According to hybrid DFT (HSE06), BaMnO₈Sb₂ (space group C2/m, #12) (spiral magnetic structure, 120° turn angle) has a largest local magnetic moment (spin contribution) of 2.936 μB and an energy relative to the solution from a ferromagnetic initial guess of -1.208 meV per Mn atom.
At the GAM level, SrMnSn (space group P4/nmm) shows a largest local magnetic moment (spin contribution) of 4.155 μB.
According to DD-r2SCANH, Cl₆CsMnY (space group P312, #149) has a largest local magnetic moment (spin contribution) of 4.644 μB.
At the PBEsol+SOC level, Mg₃O₈V₂Zn (space group R3̄m, #166) (+2.4% [0001] uniaxial strain) shows a largest local magnetic moment (spin contribution) of 0.970 μB and a magnitude of the largest atomic orbital magnetic moment of 0.024 μB.
According to hybrid DFT (HSE06), BiSe₄V (space group Pnna, #52) has a largest local magnetic moment (spin contribution) of 1.759 μB.
According to AK13, CaFeO₆Sb₂ (space group R3, #146) has a largest local magnetic moment (spin contribution) of 3.709 μB.
According to r2SCAN+rVV10, CuF₆Si (space group P3̄1c, #163) has a largest local magnetic moment (spin contribution) of 0.828 μB.
According to hybrid DFT (HSE06), rutile O₂V (space group P4₂/mnm, #136) (applied [110]–[001] shear of +2.25%) (remark: doubtful: the cells may be in different spin or electronic states, so their differences needn't come from the stated change) has a largest local magnetic moment (spin contribution) of 0.910 μB.
According to GAM, Mn₄SSe₃ (space group P4̄3m, #215) (remark: not the ground state) has a largest local magnetic moment (spin contribution) of 4.518 μB.
At the hybrid DFT (HSE06) level, S₃SeVZr (space group Pm, #6) shows a largest local magnetic moment (spin contribution) of 1.137 μB.
According to hybrid DFT (HSE06), CrRb₃Te₄ (space group I4̄3m, #217) (biaxial ε∥ = -1%, (001) plane) has a largest local magnetic moment (spin contribution) of 2.930 μB.
At the hybrid DFT (HSE06) level, Cs₄O₄Ru (space group C2/m, #12) shows a largest local magnetic moment (spin contribution) of 1.379 μB.
At the r2SCAN+D3(BJ) level, CoMnO₄ (space group P2₁, #4) shows a largest local magnetic moment (spin contribution) of 2.671 μB.
At the RS-DDH level, CsK₂MnS₄ (space group I4̄2m, #121) shows a largest local magnetic moment (spin contribution) of 2.457 μB.
According to PBE+U, O₅SiTl₂V (space group P4/nmm, #129) has a largest local magnetic moment (spin contribution) of 1.040 μB.
According to mBEEF, AgCr₂S₄ (space group Fd3̄m, #227) (AFM ↑↑↓↓) has a largest local magnetic moment (spin contribution) of 2.925 μB and an energy relative to the ferromagnetically initialized state of 108.4 meV per Cr atom.
At the r2SCAN+rVV10 level, MnRe2O8 (space group P-3m1) (+1.5% biaxial strain in the (0001) plane) (remark: not the ground state) shows a largest local magnetic moment (spin contribution) of 4.304 μB, an energy difference ΔE with respect to the unstrained lattice of 1.079 meV atom⁻¹ and an average in-plane stress (tensile positive) of 0.737 GPa.
According to hybrid DFT (HSE06), CdVF6 (space group Fm-3m) (spins alternating (001) planes) has a largest local magnetic moment (spin contribution) of 0.842 μB.
At the vdW-DF-cx level, CsF₆Fe (space group R3̄, #148) shows a largest local magnetic moment (spin contribution) of 2.283 μB.
According to SCAN, CrInPt₂ (space group P4/mmm, #123) (biaxial ε∥ = -1.2%, (001) plane) has a largest local magnetic moment (spin contribution) of 3.690 μB.
At the hybrid DFT (HSE06) level, C₂CrN₃Ti₄ (space group R3m, #160) shows a largest local magnetic moment (spin contribution) of 2.641 μB.
At the WC level, Fe (space group Fm3̄m, #225) (+1% [111] uniaxial strain) (remark: doubtful: differences from other cells or methods may come from unequal k-meshes, smearings or other settings) shows a largest local magnetic moment (spin contribution) of 0.400 μB. In the lab, unstrained Fe (γ (fcc)) shows an ordered moment of 0.7 μB (for Fe, precipitates in fcc copper, 1.5-4.6 K, neutron diffraction).
At the hybrid DFT (HSE06) level, Fe₂O₆Y (space group P3̄1m, #162) shows a largest local magnetic moment (spin contribution) of 2.118 μB.
At the vdW-DF2 level, LaO₆V₂ (space group C2/m, #12) (under biaxial strain of +3% in the (010) plane, other dimensions fixed) shows a largest local magnetic moment (spin contribution) of 0.506 μB, an energy difference ΔE with respect to the unstrained lattice of 6.593 meV atom⁻¹ and an average in-plane stress (tensile positive) of 2.373 GPa.
At the r2SCAN+D3(BJ) level, CuSnO2 (space group C2/m) (-1.5% biaxial strain in the (010) plane) shows a largest local magnetic moment (spin contribution) of 0.619 μB, an energy difference ΔE with respect to the unstrained lattice of 2.748 meV atom⁻¹ and an average in-plane stress (tensile positive) of -1.817 GPa.
According to SCAN, Ag₂CuF₄ (space group Cmce, #64) (biaxial ε∥ = -0.5%, (001) plane) has a largest local magnetic moment (spin contribution) of 0.741 μB.
At the hybrid DFT (HSE06) level, Br₆Mg₂Mn (space group R3̄, #148) shows a largest local magnetic moment (spin contribution) of 4.559 μB.
According to r2SCAN+rVV10, Ca₂CoCuO₄ (space group Cmmm, #65) (remark: doubtful) has a largest local magnetic moment (spin contribution) of 2.415 μB.
At the hybrid DFT (HSE06) level, Br₆MoRb (space group R3̄m, #166) shows a largest local magnetic moment (spin contribution) of 0.911 μB.
According to PBE0, trirutile FeO₆Ta₂ has a largest local magnetic moment (spin contribution) of 3.700 μB. When it is measured, the ordered moment is 4.08 μB (for Fe).
According to HSE12, Pt₂SSe₅V (space group P3m1, #156) has a largest local magnetic moment (spin contribution) of 1.431 μB.
According to DFT (r2SCAN), Mn₃Sn (space group Pm3̄n, #223) (using the V₃Sn cell parameters) has a largest local magnetic moment (spin contribution) of 3.612 μB, a Poisson's ratio (Voigt–Reuss–Hill average) of 0.274, a longitudinal sound velocity vl (polycrystalline) of 5.401 km/s, a transverse sound velocity vt of the polycrystalline aggregate of 3.013 km/s and a ΘD (elastic) of 404.7 K. Measurements on unstrained Mn3Sn (P63/mmc) find an ordered moment of 2.54 μB (single crystal, for Mn, single-crystal neutron diffraction at 300 K).